## antiperovskite Fe3ZnN
revPBE results
electronic DOS in a window of about ±0.2 eV centered on the Fermi energy: 0.904 states/eV per atom
spin polarization near the Fermi level: -44.09 %
maximum site-projected spin moment: 2.051 μB

## ZrClF in #194, lattice fixed to that of TiClF
DFT (PBEsol) results
electronic DOS in a window of about ±0.2 eV centered on the Fermi energy: 0.833 states/eV per atom

## BiVSe4 in P-6m2
DFT (LDA) results
electronic DOS in a window of about ±0.2 eV centered on the Fermi energy: 0.618 states/eV per atom
spin polarization near the Fermi level: -24.86 %
maximum site-projected spin moment: 0.869 μB

## 1T-CrSe2, uniaxial [11-20] strain of +1%
DFT (LDA) results
electronic DOS in a window of about ±0.2 eV centered on the Fermi energy: 0.629 states/eV per atom
average vF: 3.530 10⁵ m/s
spin polarization near the Fermi level: 67.83 %
maximum site-projected spin moment: 2.687 μB

## NbN in Fm-3m
DFT (PBEsol) results
electronic DOS in a window of about ±0.2 eV centered on the Fermi energy: 0.475 states/eV per atom
average vF: 8.618 10⁵ m/s
Voigt–Reuss–Hill shear modulus: 149.3 GPa
Young's modulus (Voigt–Reuss–Hill average): 390.0 GPa
C11: 728.6 GPa
C12: 139.5 GPa
lab value: shear modulus 165 GPa (Voigt average of elastic constants measured by neutron scattering), Young's modulus 360 GPa (cubic, 298 K), C11 608 GPa (295 K, neutron scattering), C12 134 GPa (295 K, neutron scattering)

## CdSe in Fm-3m
SCAN results
remark: doubtful
electronic DOS in a window of about ±0.2 eV centered on the Fermi energy: 0.085 states/eV per atom

## BaSrNbTiO6 in #47
optB88-vdW results
electronic DOS in a window of about ±0.2 eV centered on the Fermi energy: 0.221 states/eV per atom

## AgCo3 in #47
DFT (PBEsol) results
electronic DOS in a window of about ±0.2 eV centered on the Fermi energy: 1.120 states/eV per atom
average vF: 2.695 10⁵ m/s
spin polarization near the Fermi level: -72.36 %
Voigt–Reuss–Hill shear modulus: 71.91 GPa
Young's modulus (Voigt–Reuss–Hill average): 190.3 GPa
maximum site-projected spin moment: 1.680 μB